How well do first-principles methods describe ThCu2P2 (P-3m1)?

Lattice constant a
- experiment: 4.028 Å (X-ray diffraction)
- calculated, r2SCAN meta-GGA: 4.009 Å
- calculated, HSE06 hybrid DFT: 4.033 Å

Volume
- experiment: 18.18 Å³/atom (diffraction)
- calculated, r2SCAN meta-GGA: 18.06 Å³/atom
- calculated, SevenNet-l3i5 (machine-learned potential): 18.14 Å³/atom
- calculated, DFT-LDA: 17.08 Å³/atom
- calculated, MACE-MPA-0 (machine-learned potential): 18.31 Å³/atom
- calculated, HSE06 hybrid DFT: 18.23 Å³/atom
- calculated, LAK: 18.78 Å³/atom
- calculated, DFT (PBE): 18.19 Å³/atom
- calculated, r²SCAN+rVV10: 17.87 Å³/atom
- calculated, TM: 17.52 Å³/atom
- calculated, DFT (PBEsol): 17.48 Å³/atom

Lattice constant c
- experiment: 6.469 Å (X-ray diffraction)
- calculated, HSE06 hybrid DFT: 6.473 Å
- calculated, r2SCAN meta-GGA: 6.487 Å